Task: estimate the rVV10 result for S2W [Pnma, no. 62].
Answer: volume per atom 19.1 A^3/atom
In experiments on S2W (R3m), the volume is 17.74 Å³/atom (diffraction).

Task: estimate the HSE result for O4ScTa [P2/c, no. 13] (using the DyTaO4 cell parameters).
Answer: calculated minimum direct band gap 5.283 eV

Task: estimate the GGA-PBEsol result for GaSb3SeTe5 [Imm2, no. 44] (ε_[010] = +2%, uniaxial).
Answer: maximum distance from Ga to its first-shell neighbors 3.125 Å and strain averaged over the two transverse directions -0.381 %

Q: What does PET-OMat-S (machine-learned potential) give for As2In3P [I-4m2, no. 119]?
A: The Voigt–Reuss–Hill shear modulus is 27.58 GPa, the aggregate Young's modulus Y (VRH) is 70.18 GPa, the elastic stiffness coefficient c11 is 94.36 GPa, the elastic stiffness coefficient c12 is 20.44 GPa, the elastic stiffness coefficient c13 is 39.21 GPa and the elastic stiffness coefficient c33 is 75.53 GPa.

Q: What does GGA-PBEsol give for body-centered cubic Ag?
A: The mass per unit volume is 10.69 g/cm3, the average nearest-neighbor distance ⟨dNN⟩ is 2.792 Å, the a is 3.224 Å and the avg. NN distance at the Ag site (8 neighbors) is 2.792 Å.
Measurements on Ag (cubic close-packed, Fm-3m) find a density of 10.5 g/cm³.

Q: What does DFT-LDA give for Al2AsGaSb2 [Cm, no. 8] (remark: doubtful: the gap is so narrow that the bands may be inverted)?
A: The conduction-band effective mass is 0.05 m₀.

Q: What does GGA-PBEsol give for O6Si2Ti [C2, no. 5] ((100) plane strained biaxially by +2%, remaining dimensions unchanged) (remark: doubtful)?
A: The conduction-band effective mass is 4.39 m₀.

Task: estimate the GGA-PBEsol result for MoNb [Cmm2, no. 35].
Answer: E_form -0.07 eV per atom